DFT results

PBE0+D3(BJ)-ATM gives Mg2CdZn2Te5 (space group Imm2, orthorhombic) (under biaxial strain of -1.5% in the (010) plane) a calculated min. direct gap of 3.021 eV.

HSEsol predicts that GaSc3N4 (space group P-6m2, hexagonal) has a calculated min. direct gap of 2.248 eV.

GW (G0W0 from PBE) predicts that InAl2P3 (space group P3m1, trigonal) (under biaxial strain of -3.6% in the (0001) plane) has a calculated min. direct gap of 2.471 eV.

HSE06@PBE predicts that Sr6CN2Te (space group P4/mmm, tetragonal) (external pressure of 6 GPa) has a calculated min. direct gap of 0.811 eV.

Experimentally, CaTiO3 (orthorhombic perovskite, Pnma) has a smallest direct gap of 3.5 eV (Gamma-Gamma, approximate). GGA-PBEsol gives cubic calcium titanium trioxide (space group Pm-3m, cubic) a calculated min. direct gap of 2.308 eV.

r²SCAN predicts that BaSrHf2O6 (space group P4/mmm, tetragonal) (external pressure of 9 GPa) has a calculated min. direct gap of 4.561 eV.

GW (G0W0 from PBEsol) gives B6N5P (space group R3) (-3.6% biaxial strain in the (0001) plane, other dimensions held) a calculated min. direct gap of 4.655 eV.

In the lab, unstrained PtS (P42/mmc) shows a band gap of 1.4 eV (powder, diffuse reflectance). GGA-PBEsol predicts that platinous sulfide (space group P42/mmc, tetragonal) (under biaxial strain of +1.5% in the (100) plane) has a calculated min. direct gap of 0.216 eV.

In the lab, SiC (cubic, F-43m) shows a smallest direct gap of 6.0 eV (300 K). HSE06@PBE predicts that 4H-SiC (space group P63mc) has a calculated min. direct gap of 4.400 eV.

r²SCAN predicts that Ba3Sn2 (space group P43212, tetragonal) has a calculated min. direct gap of 0.810 eV.

HSE predicts that SiGe (space group R3m, rhombohedral) (under biaxial strain of -2% in the (11-20) plane) has a calculated min. direct gap of 1.317 eV.

GGA-PBE predicts that GeCdZn4O6 (space group Cm, monoclinic) has a calculated min. direct gap of 1.377 eV.